According to r2SCAN+rVV10, Sc4SbTe3 (Cmmm) has a bulk modulus of 69 GPa. According to DFT-r2SCAN, Zn4Rh (110) (I4/m) has a vacuum work function of 3.8 eV. According to Boltzmann equation in r2SCAN, MgCdS2 (P-4m2) has a fractional contribution of intermode tunnelling to κph at T = 300 K from the phonon Boltzmann equation in r2SCAN of 0.83 %, an anisotropy factor κ_lat(max)/κ_lat(min) at T = 300 K from the BTE with the r2SCAN meta-GGA of 1.35, a lattice thermal conductivity along the least conductive direction at 300 K (BTE, r2SCAN) of 9.76 W/m·K, an average phonon linewidth-to-frequency ratio at 300 K from the Boltzmann transport equation with r2SCAN of 1.35 %, a Tr(κL)/3 at 300 K from DFT (r2SCAN) and the Boltzmann transport equation of 12.01 W/m·K and an average lattice thermal conductivity at 300 K for a grain size of 20 nm (r2SCAN) of 3.3 W/m·K. According to DFT-r2SCAN, SrCu4Si (Cmmm) has a bulk modulus of 97 GPa. According to DFT-r2SCAN, AlCoMn2 (F-43m) has a width of the spectral range with hyperbolic behavior of 0.00 eV, a CIELAB chroma C*ab of 5, a color coordinate L* of 77.8, a colour coordinate a* of -2, a b* of 4 and a solar-weighted absorptance of a planar surface of 47 %. As measured, WCa3O6 (P21/c) has a highest zone-centre phonon of 811 cm⁻¹ (powder, Raman). According to r2SCANh, WCa3O6 (P21/c) (remark: without LO-TO splitting) has a top zone-centre optical mode of 828 cm-1. According to DFT-r2SCAN, Ti3Sn7O20 (Cmmm) has a heat of formation of -2.3 eV/atom. At the r2SCAN+rVV10 level, HfTeS (P3m1) shows a heat of formation of -1.4 eV/atom. According to DFT-r2SCAN, Co3FeB4 (Pm) has a second-largest principal plasma energy ħω_p as a fraction of the largest of 0.83, a solar-weighted absorptance of a planar surface of 42 %, a daylight transmittance at a film thickness of 10 nm of 22.1 %, a −ε1/ε2 at 555 nm of 0.14, a spectral reflectance at 555 nm of 56 % and a polarization-dependent reflectance difference (555 nm) of 12 points. According to r2SCAN+U, Cu2ZnB2O6 (P21/c) has a D_calc of 4.67 g cm⁻³ and a ΔE vs. competing phases of 42 meV per atom. According to DFT-HSE06, Ga2InTe3 (C2/m) has a calculated E_gap of 1.9 eV. Experimentally, GaSr2SbO6 (tetragonal) has a static permittivity of 12.7 (at 1 MHz). According to r2SCANh, tetragonal double perovskite GaSr2SbO6 has an εs of 17. At the DFT-HSE06 level, Tm2S3 (Pnma) (remark: 4f levels left out) shows a calculated direct band gap of 1.35 eV. At the HSE06 with spin-orbit coupling where it matters, averaged at 300 K, over all directions level, Ga3InN4 (Cm) shows a ⟨mh*⟩ (HSE06) of 1.07 m_0. According to Boltzmann equation in r2SCAN, Bi2ZnK4 (C2221) has an average phonon linewidth-to-frequency ratio at 300 K from the Boltzmann transport equation with r2SCAN of 11.15 %. According to DFT-r2SCAN, ThOSe (P4/nmm) has a largest eigenvalue of κ_lat (r2SCAN, phonon BTE, T = 300 K) of 8.67 W/m·K. At the DD-r2SCANH with spin-orbit coupling level, AlInTe3 (Cc) shows a calculated E_gap of 1.6 eV. According to DFT-r2SCAN, TlAs (P63mc) has a D_calc of 7.53 g cm⁻³, a ΔE vs. competing phases of 105 meV per atom, a cohesive energy (E_coh) of 2.41 eV/atom and a DOS(EF) of 0.02 per eV per atom. At the r2SCAN+rVV10 level, pseudobrookite-type TiGa2O5 shows a D_calc of 5.04 g cm⁻³, a ΔE vs. competing phases of 48 meV per atom and a cohesive energy (E_coh) of 5.71 eV/atom. Experimentally, GeTe (Fm-3m) has a volume of 27.16 Å³/atom (diffraction). At the rev-vdW-DF2 level, α-GeTe (R3m) shows a volume of 28 A^3/atom. According to DFT-r2SCAN, EuLi2GeSe4 (001) (I-42m) has an E_surf of 0.5 J m-2. According to DFT-r2SCAN, NbVO5 (Cc) has an optical permittivity ε_opt of 4.76, a lowest optical phonon frequency ω_opt(Γ) of 67 cm-1, a frequency of the highest optical mode at the Γ point (LO–TO splitting included) of 1012 cm-1 and a mean polar phonon frequency of 213 cm-1. At the r2SCAN+rVV10 level, Pt2Tm5 (C2/c) shows a volume of 25 A^3/atom. At the r2SCAN+rVV10 level, PbSi3 (P-4m2) shows a bulk modulus of 71 GPa. According to r2SCAN+rVV10, Al4SiO8 (C2/m) has a magnetic moment per atom of 0.0 μB/atom. At the Meep, on r2SCAN+U with the gap of HSE06 level, V2HfO6 (C2/m) shows a WGP ER (λ = 365 nm) of 2.2 dB and a wire-grid transmittance T at λ = 365 nm of 90 %. According to DD-r2SCANH with spin-orbit coupling, TiZrPb2O6 (I4mm) has a minimum direct energy gap less the fundamental gap with the dielectric-dependent hybrid DD-r²SCANH of 0.46 eV. At the r2SCAN+rVV10 level, SnCuLa3Se7 (P63) shows a largest eigenvalue of κ_lat (r2SCAN, phonon BTE, T = 300 K) of 1.34 W/m·K. At the r2SCAN+rVV10 level, BiScO4 (P2/c) shows a largest eigenvalue of κ_lat (r2SCAN, phonon BTE, T = 300 K) of 12.56 W/m·K. According to Meep, on PBEsol, CoSc2GeSi (C2/m) (gap: HSE06, wavelength: 365, period: 100, width: 30, height: 150) has a WGP ER (λ = 365 nm) of 26.0 dB and a wire-grid transmittance T at λ = 365 nm of 65 %. At the r2SCAN, for the best-conducting or the mean polarisation level, Re4Zr9P (P63/mmc) (remark: above a zero of ε1 at 0.56 eV that is too damped to count) shows an energy of the lowest-lying plasmon mode for the most conducting or the mean polarization of 19.37 eV. At the DFT-HSE06 level, Cd3CaO4 (Cmmm) shows a magnetic moment per atom of 0.0 μB/atom.